Simulation summary

Task: estimate the PET-OMAD-S (machine-learned potential) result for Ti₃MoGe₈ (No. 6).
Answer: ΔE_mix vs. Pnma TiGe₂ and Pnma MoGe₂ 35.27 meV/atom

Task: estimate the DFT-LDA result for a neutral Si vacancy (site 1 of 2) in RuNi3Si8 (Fmmm) (24-atom cell).
Answer: density of states within about 0.4 eV of the Fermi energy 0.317 states/eV per atom

Task: estimate the DFT-LDA result for α-cesium perrhenate(001) surface (t_film = 7.3 Å).
Answer: surface energy 0.2 J/m^2

Q: What does PBEsol+SOC give for the Se_Cl defect (3-fold site) in Na₂Mn₃Cl₈ (No. 166) (1/16 substitution)?
A: The total magnetic moment per cell is 29 Bohr magnetons, the largest on-site spin moment is 4.440 Bohr magnetons and the maximum magnitude of the site-projected orbital moment is 0.028 Bohr magnetons.

Task: estimate the DFT (PBEsol) result for ErTiGe (No. 129).
Answer: cell length a 4.004 Å, c 7.623 Å, volumetric mass density 7.818 g/cc, average nearest-neighbor distance 2.786 Å and minimum atomic pair distance r_min 2.713 Å
Experiment gives it a = 3.997, c = 7.521 Å (powder X-ray diffraction).

Task: estimate the HSE06 hybrid DFT result for the (100) surface of InAl4As3Sb2 (C2) (9.4 Å film).
Answer: surface energy 1.1 J/m^2

Q: What does r2SCAN meta-GGA give for the (001) surface of CaMnF6 (Fm-3m) (12.1 Å film)?
A: The E_vac − E_CBM is 5.9 eV.

Q: What does PET-OMat-S (machine-learned potential) give for the neutral V_Ge defect (site 5 of 5) in SnGe₃ (No. 5) (in the tin-rich limit, using a cell of 36 atoms)?
A: The defect formation energy is 1.8 eV.

Q: What does HSE06 hybrid DFT give for MgYAg (No. 189)?
A: The calculated energy band gap is 0.0 eV.

Task: estimate the r2SCAN meta-GGA result for Zr8C4O3 (C2/m).
Answer: density of states within about 0.4 eV of the Fermi energy 0.332 states/eV per atom

Q: What does r2SCAN meta-GGA give for the O_F defect (5-fold site) in Fr₂CuF₅ (No. 123) (5% O substitution) (remark: doubtful: the cells may differ in a second way, such as a distortion that only some of them made, so their differences needn't come from the stated change)?
A: The density of states within about 0.4 eV of the Fermi energy is 0.065 states/eV per atom, the spin polarization ratio near the Fermi energy is 39.92 %, the total magnetic moment per cell is 5 Bohr magnetons and the largest on-site spin moment is 1.204 Bohr magnetons.

Task: estimate the AM05 result for the (0001) surface of VPt3 (P63/mmc) (4.5 Å film).
Answer: density of states within about 0.2 eV of the Fermi energy 1.030 states/eV per atom, spin polarization ratio near the Fermi energy 21.75 % and largest on-site spin moment 0.293 Bohr magnetons

Task: estimate the HISS result for Pd₄Ni₂Ge₂Si(010) surface (No. 38) (t_film = 5.4 Å) (remark: doubtful: it includes the strain energy of another functional's geometry).
Answer: surface energy 1.7 J/m^2

Task: estimate the SCAN+rVV10 result for Ga₂Al₂NP₃(11-20) surface (No. 156) (t_film = 5.5 Å).
Answer: E_vac − E_CBM 4.3 eV

Q: What does WC give for Ag substituting for Cu in AuCu2Zn (Pmmm) (1 in 16)?
A: The density of states within about 0.4 eV of the Fermi energy is 0.288 states/eV per atom.

Q: What does DFT-LDA give for Ti₃MoAl₂ (No. 164)?
A: The density of states within about 0.2 eV of the Fermi energy is 0.478 states/eV per atom.

Q: What does DFT-LDA give for a (110)-oriented slab of CoPt₂Cu (about 8 Å thick, with rhodium in place of the outermost cobalt)?
A: The calculated energy band gap is 0.0 eV.

Task: estimate the HSE06 hybrid DFT result for L12 Ni₃Ge.
Answer: density of states within about 0.4 eV of the Fermi energy 0.440 states/eV per atom

Q: What does BLYP give for the neutral V_Ca defect (6-fold site) in Ca₂RhGeSn (No. 12) (30 atoms per supercell)?
A: The density of states within about 0.4 eV of the Fermi energy is 0.508 states/eV per atom.

Task: estimate the DFT-LDA result for the Lu_Zr defect in zirconium trisulfide (ZrS₃) (No. 11) (1/8 substitution) (remark: doubtful).
Answer: total magnetic moment per cell 0.001 Bohr magnetons and largest on-site spin moment 0.000 Bohr magnetons

Q: What does PBEsol+DMFT give for BaVNiAs₂(100) surface (No. 119) (t_film = 4.0 Å)?
A: The max. long-lived d moment (PM state) is 1.508 Bohr magnetons and the max. instantaneous d moment is 2.203 Bohr magnetons.

Task: estimate the PET-OMAD-S (machine-learned potential) result for the Te_Se defect (site 1 of 2) in Y₅PtSe₄ (No. 69) (1/12 substitution).
Answer: substitutional energy 1.3 eV

Q: What does PBE0-1/3 give for the Mn_In defect in indium(III) arsenide (InAs) (6.25% Mn substitution) (remark: doubtful: the k-mesh, or the interpolation on it, may be too coarse)?
A: The total magnetic moment per cell is 2 Bohr magnetons and the largest on-site spin moment is 4.299 Bohr magnetons.

Task: estimate the MEAM (force field) result for Fe₆Co (No. 166).
Answer: elastic constant C44 71.11 GPa, Poisson's ratio (Hill) 0.306, longitudinal sound speed in the polycrystalline material 6.098 km/s, aggregate shear-wave velocity VS 3.226 km/s and θD from elastic constants 473.4 K